Calculated properties

When SiGe (R-3m) (+2% uniaxial strain along [11-20]) is calculated with DFT-PBE (remark: without LO-TO splitting), the ω_max(Γ) is 462 cm^-1. In experiments on Si0.5Ge0.5 (diamond-type random alloy, Fd-3m), the highest zone-centre phonon is 490 cm⁻¹ (film, 300 K, Raman scattering).
When ordered Cs0.5Rb0.5SrI3 (#123) is calculated with HSE06@PBE, the computed minimum direct energy gap is 4.654 eV.
We ran DFT-PBEsol on ordered Hf0.5Zr0.5O2 (#166) (pressurized to 3 GPa) and found that its min. optical phonon freq. at Γ (imag. as negative) is 111.0 cm^-1.
When SnGeSb4Se8 (P2/m) is calculated with PET-OMat-S (machine-learned potential) (remark: without LO-TO splitting), the ω_max(Γ) is 192 cm^-1.
We ran DFT-PBEsol on ordered Al0.5Sc0.5N (#12) and found that its density is 4.230 g/cm³, its average distance from each atom to its closest neighbor is 2.093 Å, its a is 10.02 Å, its b is 3.021 Å, its cell length c is 5.255 Å and its β angle of the conventional unit cell is 99.49 °.
We ran PBE+D3(BJ) on a free-standing 2D crystal of ordered Ge0.5Sn0.5SSe (biaxial strain ε∥ = -2.4%) and found that its E_vac − E_CBM is 5.37 eV.
We ran GLLB-SC on F2 Sn1 (#225) and found that its computed energy gap is 5.50 eV.
We ran SevenNet-l3i5 (machine-learned potential) on In2 O6 Si1 Zn1 (#148) and found that its min. optical phonon freq. at Γ (imag. as negative) is 110.7 cm^-1.
When ordered BaZr0.5Ti0.5O3 (#123) (+2% [110] uniaxial strain) is calculated with rigid-ion Morse (force field), the strain energy is 3.262 meV atom⁻¹ and the tension-positive uniaxial stress is 3.677 GPa.
We ran PET-MAD-S 1.6 (machine-learned potential) on cubic Co3O4 (-0.75% [001] uniaxial strain) and found that its strain energy is 0.099 meV atom⁻¹ and its tension-positive uniaxial stress is -0.528 GPa.
When Pd1 Ru1 (#123) is calculated with DFT-PBEsol, the θD^el is 443.6 K.
We ran DFT-PBEsol on 2H-CuAlO2 and found that its formation energy per atom is -2.16 eV per atom.
We ran revPBE+D3 on F2 Mg1 (#60) and found that its B0 is 88 GPa. Experimentally, F2 Mg1 (Pbcn) has a bulk modulus of 69 GPa (α-PbO2 type).
When Hf1 Nb1 Si2 (#65) is calculated with DFT-PBE, the atomic volume is 16.7 Å³ per atom.
When ordered AlP0.5As0.5 (#115) (using the Ga2PAs cell parameters) is calculated with GW (G0W0 from PBE), the computed minimum direct energy gap is 2.097 eV.
We ran DFT (LDA) on AlAs (F-43m) (on the lattice of AlP) and found that its low-frequency dielectric constant is 10.6. Experiment gives unstrained AlAs (F-43m) a static permittivity of 10.06 (300 K, derived from the measured refractive index).
We ran DFT (r2SCAN) on omega-Ta and found that its density of states within about 0.2 eV of the Fermi energy is 1.019 states/eV per atom and its avg. Fermi velocity vF is 4.575 10⁵ m/s.
We ran DFT-PBEsol on F6 In1 Y1 (#123) (biaxially strained by +1.5% in the (110) plane, cell otherwise fixed) and found that its strain energy is 4.855 meV atom⁻¹ and its mean biaxial stress (tension positive) is 2.618 GPa.
When Al3 Pt2 (#164) (pressurized to 15 GPa) is calculated with MEAM (force field), the atomic volume is 15.1 Å³ per atom.
When Cs (#229) is calculated with DFT (r2SCAN), the atomic volume is 123.2 Å³ per atom. Experimentally, Cs (Im-3m) has a volume of 110.45 Å³/atom (5 K, diffraction).
When Al2SeS (P-6m2) (+0.8% biaxial strain in the (0001) plane) is calculated with PBE+D3(BJ), the computed energy gap is 1.21 eV.
We ran DFT (LDA) on a free-standing 2D crystal of ordered In0.75Ga0.25Se0.75S0.25 (biaxial strain ε∥ = +1.5%) and found that its E_vac − E_VBM is 5.94 eV.
When Cd1 Se1 Si1 Te2 (#160) (biaxially strained by -3.6% in the (0001) plane, cell otherwise fixed) is calculated with DFT (LDA) (remark: doubtful: the k-mesh, or the interpolation on it, may be too coarse), the density of states within about 0.2 eV of the Fermi energy is 0.375 states/eV per atom.
When Co1 Cs4 F12 Mn3 (#166) is calculated with DFT (r2SCAN), the highest spin moment of any atom is 4.600 Bohr magnetons.
We ran DFT-PBEsol on InAlB2N4 (P3m1) and found that its density is 4.943 g/cm³, its average distance from each atom to its closest neighbor is 1.695 Å, its a is 2.930 Å, its cell length c is 19.84 Å and its mean In-site bond distance (CN = 4) is 2.054 Å.
We ran rVV10 on a free-standing 2D crystal of S2 W1 (biaxial strain ε∥ = +1.5%) and found that its min. optical phonon freq. at Γ (imag. as negative) is 273.1 cm^-1.
We ran r2SCAN+D3(BJ)-ATM on C2 Si1 Ti1 (#160) (-1.6% [0001] uniaxial strain) (remark: without LO-TO splitting) and found that its ω_max(Γ) is 793 cm^-1.
We ran PET-OMat-S (machine-learned potential) on In1 Ni2 Sn1 (#225) (-2% (001) biaxial strain) and found that its strain energy is 3.423 meV atom⁻¹ and its mean biaxial stress (tension positive) is -1.740 GPa.
When ordered Ge0.25Si0.75O2 (#5) (-2% (100) biaxial strain) is calculated with DFT (LDA), the strain energy is 1.653 meV atom⁻¹ and the mean biaxial stress (tension positive) is -0.840 GPa.
We ran DFT-PBE on ZrMg (Pm-3m) and found that its atomic volume is 21.8 Å³ per atom.
We ran PET-MAD-S 1.6 (machine-learned potential) on ordered Ga0.5Al0.5P (#160) and found that its B0 is 80 GPa.
When O5 Ta2 (#65) (+1.5% (001) biaxial strain) is calculated with PET-MAD-S 1.6 (machine-learned potential), the min. optical phonon freq. at Γ (imag. as negative) is -83.10 cm^-1.